Calculated properties

Q: What does PET-OMAD-S+D3(BJ) (machine-learned potential) give for BeCd2ZnS4 (space group R3m) (+1.2% uniaxial strain along [11-20])?
A: The volume is 20.0 Å³ per atom.

Q: What does AM05 give for Na2CdSnBr6 (space group R3)?
A: The volume is 31.3 Å³ per atom.

Task: estimate the rVV10 result for Sb2N4SeS3 (space group Cm).
Answer: volume 23.9 Å³ per atom

Q: What does HSE12s give for La4SnGe3 (space group Cm)?
A: The volume is 28.3 Å³ per atom.

Q: What does MACE-MPA-0 (machine-learned potential) give for MnCoAl4 (space group P4/mmm)?
A: The volume is 12.7 Å³ per atom.

In the lab, unstrained ZnWO4 (P2/c) shows a volume of 11.03 Å³/atom (diffraction).
Q: What does MACE-MPA-0+D3(BJ) (machine-learned potential) give for monoclinic ZnWO4 (-1% uniaxial strain along [010])?
A: The volume is 11.3 Å³ per atom.

Task: estimate the PET-OMat-S (machine-learned potential) result for CsCuTe (space group P-6m2).
Answer: volume 34.3 Å³ per atom

Q: What does PET-MAD-S 1.6 (machine-learned potential) give for Al6N2P2SbAs (space group P1)?
A: The volume is 17.8 Å³ per atom.

Q: What does WC give for NbW3 (space group P4/mmm)?
A: The volume is 16.2 Å³ per atom.

Q: What does DFT (PBEsol) give for Ca3InO (space group Pm-3m)?
A: The volume is 22.4 Å³ per atom.

Q: What does vdW-DF3-opt1 give for CaSrF2 (space group R-3m)?
A: The volume is 21.6 Å³ per atom.

Task: estimate the HSE06 hybrid DFT result for CsPN2 (space group Fd-3m).
Answer: volume 13.6 Å³ per atom

Q: What does DFT (PBEsol) give for CaPdAg4 (space group F-43m) (-0.5% biaxial strain in the (111) plane)?
A: The volume is 18.5 Å³ per atom.

Q: What does CHGNet 0.3.0 (machine-learned potential) give for SnSi3 (space group R-3m) (+3% biaxial strain in the (0001) plane)?
A: The volume is 24.5 Å³ per atom.

Task: estimate the HSE06 hybrid DFT result for Zn2Cd4SeTe5 (space group P3m1).
Answer: volume 32.1 Å³ per atom

Task: estimate the PET-MAD-S 1.6+D3(BJ) (machine-learned potential) result for Mg2CdZn2S5 (space group I-4m2).
Answer: volume 21.5 Å³ per atom

Q: What does GFN1-xTB (tight binding) give for InAl2P3 (space group P3m1) (at 3 GPa)?
A: The volume is 22.2 Å³ per atom.

Q: What does DFT (PBEsol) give for Ni3C (space group R-3c) (+1.2% biaxial strain in the (0001) plane)?
A: The volume is 9.6 Å³ per atom.

Q: What does r2SCAN meta-GGA give for In4AlP5 (space group Imm2)?
A: The volume is 24.6 Å³ per atom.

Task: estimate the DFT-LDA result for NiAl4 (space group R-3m).
Answer: volume 14.3 Å³ per atom

Task: estimate the LAK result for Ga2AlN3 (space group I-4m2) (+1.6% uniaxial strain along [110]).
Answer: volume 11.4 Å³ per atom

Q: What does DFT (PBEsol) give for Mo2C (space group P-3m1)?
A: The volume is 12.3 Å³ per atom.

Task: estimate the r2SCAN meta-GGA result for CdSiN2 (space group I-42d) (-2.25% biaxial strain in the (001) plane).
Answer: volume 11.6 Å³ per atom

Task: estimate the HSE06 hybrid DFT result for In4AlP4Sb (space group Imm2) (+0.75% uniaxial strain along [010]).
Answer: volume 26.3 Å³ per atom

Q: What does r2SCAN+D3(BJ) give for HfZr2Se3Te3 (space group P3m1) (at 4.5 GPa)?
A: The volume is 25.1 Å³ per atom.

Task: estimate the DFT-LDA result for Re3S5Se (space group P3m1) (remark: doubtful: it relaxed to a cell whose proportions differ from the given one's by over 8%).
Answer: volume 16.7 Å³ per atom

Task: estimate the SevenNet-l3i5 (machine-learned potential) result for MgZn2S3 (space group Cmc21).
Answer: volume 21.2 Å³ per atom

Experimentally, unstrained LaRhAs (I41md) has a volume of 21.84 Å³/atom (diffraction).
Q: What does PET-OMat-S (machine-learned potential) give for LaRhAs (space group I41md) (-2.25% biaxial strain in the (001) plane)?
A: The volume is 22.0 Å³ per atom.

Q: What does PET-OMat-S (machine-learned potential) give for Cd5S3Se2 (space group I-4m2)?
A: The volume is 27.6 Å³ per atom.

Q: What does DFT-LDA give for LaAlSe2 (space group Pmn21)?
A: The volume is 23.1 Å³ per atom.

Task: estimate the DFT (PBEsol) result for Pb3Hf2O7 (space group I4/mmm).
Answer: volume 14.7 Å³ per atom

Q: What does r2SCAN meta-GGA give for Ta2S5 (space group Cmmm)?
A: The volume is 24.6 Å³ per atom.